Calculated properties

MACE-MPA-0 (machine-learned potential) run on AgCu₅P (P4/mmm) finished: mean atomic volume = 14 Å^3/atom
DFT (PBEsol) run on Pu2C3-type yttrium sesquicarbide, -1% uniaxial strain along [110] finished: mean atomic volume = 13 Å^3/atom
r2SCAN meta-GGA run on InNi₇O₁₂ (Im-3) finished: mean atomic volume = 9 Å^3/atom
DFT-LDA run on Cs₂TcF₆ (P-3m1) finished: mean atomic volume = 17 Å^3/atom; vs experiment: volume 18.66 Å³/atom (200 K, diffraction)
AM05 run on PdTe2 (P-3m1) finished: mean atomic volume = 24 Å^3/atom; vs experiment: volume 23.90 Å³/atom (113 K, diffraction)
MACE-MPA-0 (machine-learned potential) run on Ti4CoCu (P4/mmm) finished: mean atomic volume = 15 Å^3/atom
BEEF-vdW run on Cs₂YScSe₄ (P-3m1), +3.6% biaxial strain in the (11-20) plane finished: mean atomic volume = 34 Å^3/atom
DFT (PBEsol) run on ordered Ti₂Sn₀.₅Si₀.₅N (P-6m2) finished: mean atomic volume = 13 Å^3/atom
DFT-LDA run on AgCuSn (I4/mmm) finished: mean atomic volume = 17 Å^3/atom
DFT (PBEsol) run on IrPt2PdSi4 (Pm), +1% biaxial strain in the (010) plane finished: mean atomic volume = 15 Å^3/atom
PET-OMAD-S (machine-learned potential) run on bismuth oxytelluride (Bi₂O₂Te) (I4/mmm), +1.6% biaxial strain in the (100) plane finished: mean atomic volume = 20 Å^3/atom
BEEF-vdW run on Ba₃HfZr₂Sb₆ (C2/m) finished: mean atomic volume = 33 Å^3/atom